Simulation summary

1. Ta3Se2 [#139]: HSE06 electronic density of states near the Fermi level (within about 0.2 eV) 0.352 states/eV per atom
2. MoV2S6 [R-3], +0.8% uniaxial strain along [11-20]: HSE06 electronic density of states near the Fermi level (within about 0.2 eV) 0.459 states/eV per atom
3. Ga2LaSr [#38]: HSE06 electronic density of states near the Fermi level (within about 0.2 eV) 0.669 states/eV per atom, average Fermi velocity 2.834 10⁵ m/s
4. rock-salt GaTe [Fm-3m], +2.25% biaxial strain in the (001) plane, other dimensions held: optPBE-vdW electronic density of states near the Fermi level (within about 0.2 eV) 0.499 states/eV per atom, average Fermi velocity 9.259 10⁵ m/s, strain-induced change in total energy 7.146 meV atom⁻¹, avg. in-plane stress (+ = tension) 1.893 GPa
5. PtRhMo2 [#123]: PBEsol electronic density of states near the Fermi level (within about 0.2 eV) 0.711 states/eV per atom, average Fermi velocity 4.730 10⁵ m/s, isotropic shear modulus μ (Hill approximation) 169.5 GPa, Hill-averaged Young's modulus 428.6 GPa, single-crystal elastic constant C11 435.4 GPa, single-crystal elastic constant C12 272.0 GPa
6. Fe3Ge [Fm-3m], +2.4% uniaxial strain along [111], other dimensions held: WC electronic density of states near the Fermi level (within about 0.2 eV) 0.851 states/eV per atom, average Fermi velocity 3.355 10⁵ m/s, near-EF spin polarization -32.85 %, largest local spin magnetic moment μ_spin 2.546 Bohr magnetons; vs lab value: unstrained Fe3Ge (Pm-3m): ordered moment 2.2 μB (for Fe, by magnetisation measurements)
7. PtFeP [#129]: r²SCAN+SOC electronic density of states near the Fermi level (within about 0.2 eV) 0.707 states/eV per atom
8. AlNi2Ta [#225]: PBEsol electronic density of states near the Fermi level (within about 0.2 eV) 0.580 states/eV per atom, average Fermi velocity 3.644 10⁵ m/s
9. AlIr2ZrY [#119]: BEEF-vdW electronic density of states near the Fermi level (within about 0.2 eV) 0.747 states/eV per atom
10. Cd4ZnGa [P4/mmm]: WC electronic density of states near the Fermi level (within about 0.2 eV) 0.326 states/eV per atom
11. Nb2TiSi2C5 [#160], fixed HfNb2Si2C5 cell: PBEsol electronic density of states near the Fermi level (within about 0.2 eV) 0.412 states/eV per atom
12. HgCu2GeS2Te2 [#42], biaxially strained by -1.6% in the (010) plane: r2SCAN electronic density of states near the Fermi level (within about 0.2 eV) 0.046 states/eV per atom, strain-induced change in total energy 4.300 meV atom⁻¹, avg. in-plane stress (+ = tension) -1.815 GPa
13. Al2ZrSi [#63]: HSE06 electronic density of states near the Fermi level (within about 0.2 eV) 0.223 states/eV per atom
14. TaBTe [#166]: LDA electronic density of states near the Fermi level (within about 0.2 eV) 0.149 states/eV per atom
15. Mo3Se4Te2 [#164]: LDA electronic density of states near the Fermi level (within about 0.2 eV) 0.293 states/eV per atom
16. InCo2Sc [#225]: WC electronic density of states near the Fermi level (within about 0.2 eV) 0.438 states/eV per atom, average Fermi velocity 2.762 10⁵ m/s
17. Ti3CuAl2 [P2/m]: PBEsol electronic density of states near the Fermi level (within about 0.2 eV) 1.035 states/eV per atom, isotropic shear modulus μ (Hill approximation) 59.17 GPa, Hill-averaged Young's modulus 153.4 GPa, Drude plasma energy ħω_p averaged over directions 3.911 eV, direction-averaged ρλ 10.04 10⁻¹⁶ Ω m², Voigt-Reuss-Hill Poisson ratio ν_VRH 0.297
18. GaInPSb [#156], biaxially strained by -2% in the (0001) plane: r2SCAN electronic density of states near the Fermi level (within about 0.2 eV) 0.146 states/eV per atom, strain-induced change in total energy 8.259 meV atom⁻¹, avg. in-plane stress (+ = tension) -2.349 GPa
19. γ-AlTi [#123], -3% axial strain along [001] at fixed cross-section: LDA electronic density of states near the Fermi level (within about 0.2 eV) 0.878 states/eV per atom, average Fermi velocity 3.756 10⁵ m/s, strain-induced change in total energy 7.214 meV atom⁻¹, σ (uniaxial, tension positive) -5.160 GPa
20. Cu2InSb [#47]: HSE06 electronic density of states near the Fermi level (within about 0.2 eV) 0.304 states/eV per atom, average Fermi velocity 11.86 10⁵ m/s
21. PbFeMn2 [#123]: BEEF-vdW electronic density of states near the Fermi level (within about 0.2 eV) 0.681 states/eV per atom, average Fermi velocity 2.389 10⁵ m/s, near-EF spin polarization -42.71 %, largest local spin magnetic moment μ_spin 3.083 Bohr magnetons
22. Au3AsSe4 [#215], fixed Ag3AsSe4 cell: r2SCAN electronic density of states near the Fermi level (within about 0.2 eV) 0.560 states/eV per atom
23. PbInNb [#63], fixed NbInSn cell: PBEsol electronic density of states near the Fermi level (within about 0.2 eV) 0.408 states/eV per atom
24. AgAuNiSr [#160]: HSE06 electronic density of states near the Fermi level (within about 0.2 eV) 0.359 states/eV per atom, average Fermi velocity 7.355 10⁵ m/s
25. CuSe2 [#194]: PBEsol electronic density of states near the Fermi level (within about 0.2 eV) 0.503 states/eV per atom, Drude plasma energy ħω_p averaged over directions 4.370 eV, Drude plasma frequency for light polarized in the basal plane 4.011 eV, intraband plasma frequency ωp (E ∥ c) 5.013 eV, direction-averaged ρλ 14.52 10⁻¹⁶ Ω m², product of resistivity and electron mean free path in the ab plane 17.25 10⁻¹⁶ Ω m²; vs lab value: CuSe2 (phase not stated): plasma energy 5.4 eV (approximate, free-carrier part with interband transitions removed, reflectivity Drude-oscillator fit)
26. In2Au2Y [#139]: PBEsol electronic density of states near the Fermi level (within about 0.2 eV) 0.469 states/eV per atom, Drude plasma energy ħω_p averaged over directions 5.741 eV, Drude plasma frequency for light polarized in the basal plane 6.239 eV, intraband plasma frequency ωp (E ∥ c) 4.584 eV, direction-averaged ρλ 12.67 10⁻¹⁶ Ω m², product of resistivity and electron mean free path in the ab plane 10.81 10⁻¹⁶ Ω m²
27. Ir3Pd3Ge2Si [P-6]: PBEsol electronic density of states near the Fermi level (within about 0.2 eV) 0.663 states/eV per atom, isotropic shear modulus μ (Hill approximation) 51.70 GPa, Hill-averaged Young's modulus 143.8 GPa, single-crystal elastic constant C11 297.2 GPa, single-crystal elastic constant C12 227.3 GPa, single-crystal elastic constant C13 175.0 GPa
28. Ti [#191], ε_[1-100] = +1.2%, uniaxial: SG4 (remark: doubtful: the average over energy may be far from the value at the Fermi level itself, and can even change the other way) electronic density of states near the Fermi level (within about 0.2 eV) 0.980 states/eV per atom
29. RhIrRuW [#47]: LDA electronic density of states near the Fermi level (within about 0.2 eV) 0.490 states/eV per atom, average Fermi velocity 5.608 10⁵ m/s
30. Ga6Zr2Sc [#191]: HISS electronic density of states near the Fermi level (within about 0.2 eV) 0.271 states/eV per atom
31. AlHfC2 [#123]: r2SCAN electronic density of states near the Fermi level (within about 0.2 eV) 0.581 states/eV per atom, average Fermi velocity 4.593 10⁵ m/s, isotropic shear modulus μ (Hill approximation) 117.1 GPa, Hill-averaged Young's modulus 297.0 GPa, single-crystal elastic constant C11 391.4 GPa, single-crystal elastic constant C12 146.8 GPa
32. Cd4Mo [#229], fixed MoIn4 cell: optB86b-vdW+SOC electronic density of states near the Fermi level (within about 0.2 eV) 0.728 states/eV per atom, largest local spin magnetic moment μ_spin 1.606 Bohr magnetons, magnitude of the largest atomic orbital magnetic moment 0.015 Bohr magnetons